Calculated properties

Q: What does MACE-MPA-0 (machine-learned potential) give for ordered Ga0.75In0.25N (Cm)?
A: The volume is 12.6 Å³/atom.

Task: estimate the PBEsol result for InBAl4N6 (P3m1).
Answer: electron effective mass 0.42 m_e

Task: estimate the PET-OMat-S (machine-learned potential) result for LaScO3 (P3m1).
Answer: volume 14.2 Å³/atom
As measured, LaScO3 (Pnma) has a volume of 13.31 Å³/atom (diffraction).

Q: What does PBE give for cubic BaZrO3 (ε_biax = -1.6% in the (110) plane)?
A: The volume is 14.9 Å³/atom.
In experiments on unstrained BaZrO3 (Pm-3m), the volume is 14.73 Å³/atom (diffraction).

Task: estimate the PBEsol result for ZrVTa2Ti2C6 (P3m1) (ε_biax = -2% in the (0001) plane).
Answer: calculated band gap 0.00 eV

Q: What does GW (G₀W₀@PBE) give for Cd2ZnS2Se (P3m1)?
A: The calculated band gap is 1.73 eV.

Q: What does optB88-vdW give for Li5AgO2S (P4/mmm) (uniaxially strained by +0.75% along [100]) (remark: doubtful)?
A: The hole mass (harmonic mean over directions) is 1.208 m_e.

Q: What does PBEsol give for TiVO4 (Pc) (ε_biax = +3% in the (010) plane)?
A: The density of states within about 0.4 eV of the Fermi level is 0.345 states/eV per atom, the largest spin moment on one atom is 0.954 μB, the energy relative to the unstrained cell is 14.05 meV/atom and the mean in-plane stress, positive in tension is 7.930 GPa.

Task: estimate the WC result for CoNiSn4 (R-3m).
Answer: density of states within about 0.2 eV of the Fermi level 0.373 states/eV per atom

Q: What does PBEsol give for InAl5N6 (Cm) (ε_biax = +2.4% in the (100) plane)?
A: The energy relative to the unstrained cell is 13.25 meV/atom and the mean in-plane stress, positive in tension is 7.835 GPa.

Q: What does SevenNet-l3i5 (machine-learned potential) give for SrZrNi4Si4 (P4mm) (remark: without LO-TO splitting)?
A: The highest zone-center phonon is 405 cm-1.

Q: What does PBEsol+D3(BJ) give for MgO (Fm-3m) (-3% uniaxial strain along [111])?
A: The calculated band gap is 4.69 eV.
As measured, unstrained MgO (NaCl type, Fm-3m) has a band gap of 8.0 eV.

Task: estimate the LDA result for PtCuAl3 (I4mm) (remark: doubtful: it includes the strain energy of another functional's geometry).
Answer: formation energy -0.42 eV/atom

Task: estimate the PBEsol result for Cr3MnSe4 (P2/m) (uniaxially strained by +3.6% along [100]).
Answer: lattice constant a 6.107 Å, lattice constant b 3.543 Å, lattice constant c 6.140 Å, density 6.585 g/cm³, mean distance to the nearest neighbour 2.535 Å and shortest distance from Se to its first shell of neighbours 2.512 Å

Q: What does MS2 give for Ba2BiNbO6 (P4/mmm) (remark: doubtful: it includes the strain energy of another functional's geometry)?
A: The formation energy is -2.44 eV/atom.

Q: What does r²SCAN give for Ta2Nb4Se15 (Cm)?
A: The formation energy is -0.61 eV/atom.

Task: estimate the PBE result for ZnO (P42/mnm) (+1% biaxial strain in the (001) plane) (remark: without LO-TO splitting).
Answer: highest zone-center phonon 548 cm-1
In the lab, ZnO (P63mc) shows a highest zone-centre phonon of 552 cm⁻¹ (the silent B1 mode, at 10 K, by inelastic neutron scattering, on a single crystal).

Task: estimate the HSE06 result for a two-dimensional structure of SnSeTe (at the lattice parameters of MoSeTe) (remark: doubtful: this k-mesh is coarse for a metal).
Answer: work function 5.92 eV

Task: estimate the PBEsol result for a sheet of GeSe (-1.5% biaxial strain in its plane).
Answer: lowest optical phonon at the zone centre (negative if imaginary) 70.20 cm⁻¹

Q: What does PBE give for Pb2HfNbO6 (P4/mmm) (uniaxially strained by -0.5% along [001])?
A: The calculated band gap is 0.00 eV.

Task: estimate the r²SCAN result for Ca2HfZrO6 (Fm-3m) (external pressure of 3 GPa).
Answer: lattice constant a 8.139 Å, density 5.494 g/cm³, mean distance to the nearest neighbour 2.197 Å and mean distance from the Ca site to its 12 nearest neighbours 2.877 Å

Task: estimate the vdW-DF2 result for SrCuN (P6_3/mmc).
Answer: elastic constant C44 36.89 GPa, Poisson's ratio (Hill average) 0.328, longitudinal speed of sound in a polycrystal 4.578 km/s, transverse speed of sound in a polycrystal 2.317 km/s and elastic Debye temperature 301.8 K

Q: What does r²SCAN give for ThO2 (Fm-3m) ((001)-plane biaxial strain: +2%, cell clamped out of plane) (remark: doubtful)?
A: The electron effective mass is 1.61 m_e.

Q: What does PBE+U give for NaMn2TlF7 (Imm2)?
A: The magnetic moment is 0.82 μB/atom.

Q: What does HSEsol give for Fe3SO6 (R3)?
A: The magnetic moment is 0.40 μB/atom.

Task: estimate the PBEsol result for CuAu-type Ga0.5In0.5P.
Answer: calculated band gap 0.90 eV
Experiment gives Ga0.5In0.5P (phase not stated) a band gap of 1.83 eV (p-type layer in tandem cell).

Task: estimate the GLLB-SC result for ordered Sn0.5Ge0.5Se (Cmc2_1) (ε_biax = +0.8% in the (100) plane).
Answer: calculated smallest direct gap 0.553 eV

Q: What does vdW-DF give for FeCoSi4 (R-3m) (ε = +2.4% along [1-100], all other strain components zero)?
A: The density of states within about 0.2 eV of the Fermi level is 0.673 states/eV per atom, the energy relative to the unstrained cell is 4.942 meV/atom and the uniaxial stress, positive in tension is 4.670 GPa.

Task: estimate the PBEsol result for Ba2CoSe2O6Cl2 (Pnnm) (uniaxially strained by -1.5% along [010]).
Answer: magnetic moment 0.23 μB/atom

Task: estimate the PBE+D3(BJ) result for NaLiHgTe2 (P-4m2).
Answer: electron effective mass 0.07 m_e

Task: estimate the PBEsol result for ordered Na0.25Li0.75H (Pmmm) ((100)-plane biaxial strain: +1.5%, cell clamped out of plane).
Answer: electron effective mass 0.36 m_e

Q: What does PBEsol give for EuSiSb2 (P3m1)?
A: The lattice constant a is 3.940 Å, the lattice constant c is 9.209 Å, the density is 5.680 g/cm³ and the mean distance to the nearest neighbour is 2.703 Å.